Simulation summary

* YScTaNbO8 (P2): TPSS E_f -3.14 eV atom⁻¹
* BaCl2, (10-10) film, about 14 Å thick, with Br for the outermost Cl: PBE+D3(BJ) E_vac − E_VBM 6.91 eV
* rock-salt NiO, (0 0 1) face, 10.2 Å film: PBEsol (remark: not the ground state) calculated VBM–CBM gap 0.00 eV [experimental value: bulk NiO (rocksalt (cubic), Fm-3m): band gap = 4.0 eV]
* Cd3Se2Te (P3m1), (11-20) surface, 9.0 Å film: HSE06@PBE calculated lowest direct bandgap 1.946 eV
* B2 RhIn: SCAN (remark: doubtful: it includes the strain energy of another functional's geometry) E_f -0.49 eV atom⁻¹
* intermetallic NiZnAl4 (I422): PBEsol lowest Γ-point phonon frequency excluding acoustic modes (imaginary reported as negative) 137.3 cm^-1
* BaSrPI (R3m), (11-20) surface, 4.6 Å film: PBEsol electron affinity χ 1.88 eV
* indium yttrium aluminum nitride In2YAlN4 (Pm), substitutional lead on the yttrium site (PbY), 1 in 4: PBEsol a-axis length 5.490 Å, cell parameter along the b axis 3.453 Å, unit-cell parameter c 6.161 Å, mean distance between the dopant and its 4 nearest neighbours 2.310 Å, volumetric strain based on volume per atom 0.533 %
* Pb5SeTe4 (R-3m): PBEsol a-axis length 4.508 Å, unit-cell parameter c 55.17 Å, mass density 8.340 g/cm^3, mean nearest-neighbour (NN) spacing 3.172 Å, minimum interatomic distance 3.080 Å
* tetragonal HfH2, (1 0 0) face, 8.7 Å film: PBEsol calculated VBM–CBM gap 0.00 eV
* CdHgAsI (R3m), (11-20) surface, 6.9 Å film: PBEsol (remark: doubtful: it includes the strain energy of another functional's geometry) surface formation energy 0.25 J/m^2
* Si2GeSn (R3m), C substituting for Ge, 1 in 7: PBE density of states within about 0.4 eV of the Fermi energy 0.069 states/eV per atom